Within r²SCAN, Bi4Li6Mg3 (R3m, rhombohedral) is found to have a volume of 23.9 Å³/atom.
AlF8LiMg2 (Cmm2, orthorhombic) was studied in r²SCAN, where its volume equals 10.2 Å³/atom.
CuCoSeCl (I212121) was studied in r²SCAN, where its volume equals 20.7 Å³/atom.
Within r2SCAN+rVV10, Cs2NiSe4 (C2/m) is found to have a volume of 31.9 Å³/atom.
Within r²SCAN, As3Mg2NbNi3 (P3m1, trigonal) is found to have a volume of 15.7 Å³/atom.
Ag3Gd (Pm-3m, cubic) was studied in r²SCAN, where its volume equals 21.3 Å³/atom.
As measured, RbClO4 (Pnma) has a volume of 16.82 Å³/atom (diffraction). RbClO4 (Pnma) was studied in r2SCAN+rVV10, where its volume equals 15.9 Å³/atom.
La3FeO6 (Cmc21) was studied in r2SCAN+U, where its volume equals 15.9 Å³/atom.
RbTe6 (Cmmm) was studied in r2SCAN+rVV10, where its volume equals 36.7 Å³/atom.
Br3CsSc (P6_3/mmc, hexagonal) was studied in r²SCAN, where its volume equals 33.2 Å³/atom.
B2CuPS6 (C2, monoclinic) was studied in HSEsol, where its volume equals 16.1 Å³/atom.
Within r2SCAN+U, Mn2FeO6 (P1) is found to have a volume of 9.9 Å³/atom.
Within r²SCAN, HfTaBe2B2 (P63/mmc) is found to have a volume of 10.5 Å³/atom.
Cl6CuPd2 (C2/m, monoclinic) was studied in r2SCAN+rVV10, where its volume equals 22.9 Å³/atom.
Within r²SCAN, YNiP (P63/mmc) is found to have a volume of 16.9 Å³/atom.
Within r2SCAN+U, Ba8Ge3Mn13O40 (P2/m, monoclinic) is found to have a volume of 12.8 Å³/atom.
Within vdW-DF3-opt2, HoAu4Zn2 (I4/mmm) is found to have a volume of 17.9 Å³/atom.
AsB3O6 (C2, monoclinic) was studied in PBE, where its volume equals 36.9 Å³/atom.
Cr3O8Tl (C2/m, monoclinic) was studied in r²SCAN, where its volume equals 15.6 Å³/atom.
CoNi2Sb3Sc3 (I-4m2, tetragonal) was studied in PBE, where its volume equals 19.1 Å³/atom.
Within r²SCAN, AsMn2ORb (I4mm, tetragonal) is found to have a volume of 20.9 Å³/atom.
Cd3K2Pb (P6_3/mmc, hexagonal) was studied in r²SCAN, where its volume equals 30.3 Å³/atom.
Cs2NiTcO6 (P-1) was studied in r2SCAN+U, where its volume equals 20.7 Å³/atom.
AcF2LiTe (P-3m1, trigonal) was studied in HSE06, where its volume equals 20.5 Å³/atom.
Within r2SCAN+U, CoF6Li6O (I4/mmm, tetragonal) is found to have a volume of 8.4 Å³/atom.
Experimentally, LiBiF4 (I41/a) has a volume of 13.25 Å³/atom (diffraction). Within r2SCAN+U, LiBiF4 (P4/nbm) is found to have a volume of 12.8 Å³/atom.
AsBaNa (P6_3/mmc, hexagonal) was studied in HSEsol, where its volume equals 29.3 Å³/atom.
Fe4O6·3H2O (P1) was studied in r2SCAN+rVV10, where its volume equals 8.4 Å³/atom.
Within r2SCAN+U, F2MnO (I4/mcm, tetragonal) is found to have a volume of 12.9 Å³/atom.
Within r²SCAN, Ca3GeTl (Cmcm, orthorhombic) is found to have a volume of 29.6 Å³/atom.
Within r2SCAN+rVV10, AuLuSe2 (P2_1/c, monoclinic) is found to have a volume of 24.4 Å³/atom.
Experimentally, NiSbTm (F-43m) has a volume of 20.26 Å³/atom (diffraction). Within PBE, NiSbTm (F-43m, cubic) is found to have a volume of 20.8 Å³/atom.